Mn2CoSn (F-43m, No. 216) / LAK / theoretical energy gap 0.00 eV
CsScMnI6 (P312, No. 149), under biaxial strain of -3% in the (0001) plane / MGGAC / net magnetic moment μ 0.56 μB/atom
CdClI (P2_1/m, No. 11), +3.6% strain along the [001] axis, no transverse cell relaxation / GLLB-SC / conduction-band effective mass 0.39 mₑ
GeS2 (I-42d, No. 122), [001] axis strained uniaxially by -3% / PET-OMat-S (machine-learned potential) / cell volume per atom 25.6 Å3/atom [experiment: unstrained GeS2 (I-42d): volume 22.88 Å³/atom (diffraction)]
Pd2NiIn (P4/mmm) / GGA-PBEsol / formation energy per atom -0.30 eV atom⁻¹
SrCuGa (P6_3/mmc, No. 194) / vdW-DF-C09 / lowest optical-branch frequency at the BZ center (negative for an imaginary mode) 82.95 1/cm
Cu2PbSeS2 (Cc, No. 9) / LDA / average DOS within approximately ±0.4 eV of the Fermi level 0.538 states/eV per atom
UNi2Ge2 (I4/mmm), +3% biaxial strain in the (100) plane, other dimensions held / GGA-PBEsol / average DOS within approximately ±0.4 eV of the Fermi level 1.786 states/eV per atom / largest local magnetic moment (spin contribution) 1.972 μB / strain energy E_s 27.15 meV/atom / average of the two in-plane principal stresses (tension taken as positive) 8.601 GPa
thortveitite-type In2Ge2O7 (C2/m, No. 12) / r²SCAN+D3(BJ) / cell volume per atom 13.1 Å3/atom [experiment: volume 12.54 Å³/atom (diffraction)]
Co3AgNi4 (P4/mmm, No. 123) / r²SCAN / formation energy per atom 0.10 eV atom⁻¹
MgCu2SiSe4 (I-42m, No. 121) / r²SCAN / formation energy per atom -0.65 eV atom⁻¹
Cs2LiLuI6 (I4/mmm, No. 139) / r²SCAN / theoretical energy gap 3.71 eV
Sc3InO6 (R3, No. 146), lattice parameters set to Sc3VO6 values / HSE / photon energy at which the absorption coefficient reaches 10 μm⁻¹ 6.387 eV / 589 nm reflectivity 11.21 % / index of refraction n for 589 nm light 2.006 / extinction coefficient at 589 nm 0.000 / index of refraction n for 193 nm light 2.865 / extinction coefficient at 193 nm 0.172
Mg2ScAl (I4/mmm, No. 139) / v2-sregTM / average DOS within approximately ±0.2 eV of the Fermi level 0.597 states/eV per atom
LiAlSiGeO6 (P2), -0.5% biaxial strain in the (010) plane / PBEsol+D3(BJ) / theoretical energy gap 4.43 eV
SrPb2Te3 (P-3m1, No. 164) / OFR2 / directionally averaged hole effective mass (harmonic mean) 0.256 mₑ